* Zr5W2Ge2C6 in P63/mmc, (0001) surface: r2SCAN surface energy γ 1.2 J/m^2
* hexagonal ThNiGe in P6₃/mmc, hexagonal: r2SCAN N(E_F) 0.42 per eV per atom
* cubic W₇Zn in Im3̄m, cubic: r2SCAN ΔH_f 0.2 eV per atom
* orthorhombic In₂GaAs₃ in Imm2, orthorhombic: HSE06 computed lowest direct bandgap 0.53 eV, computed E_g (with SOC) 0.43 eV
* monoclinic AgHg₂InSe₄ in Cm, monoclinic: r²SCAN+rVV10 K_0 45 GPa
* monoclinic Cs₅Cu₂In₂ReSe₁₀ in C2/c, monoclinic: HSE06 computed lowest direct bandgap 0.89 eV, computed E_g (with SOC) 0.87 eV
* orthorhombic BaIrIn₄ in Pmma, orthorhombic, (101) facet: r2SCAN surface energy γ 0.8 J/m^2
* wurtzite-stannite Li₂CdGeS₄: HSE06+D3 average volume per atom 20 Å³/atom [experiment: volume 21.10 Å³/atom (296 K, diffraction)]
* orthorhombic Fe₃Al₂ in Pmmm, orthorhombic: r2SCAN average volume per atom 12 Å³/atom
* orthorhombic SnGe₂O₅ in Pbam, orthorhombic: r2SCAN ρ_calc 6.14 g/cm3, E_hull (compound itself excluded from the hull) 184 meV atom⁻¹, E_coh 4.69 eV per atom
* hexagonal NaTa₂N₃ in P6₃/mmc, hexagonal: r2SCAN ρ_calc 10.06 g/cm3, E_hull (compound itself excluded from the hull) 123 meV atom⁻¹, E_coh 6.30 eV per atom
* orthorhombic LiMgMnIn₁₂Ga₂As₁₆ in Fmm2, orthorhombic, (010) facet: r2SCAN r2SCAN molecular adsorption energy of H₂O -0.78 eV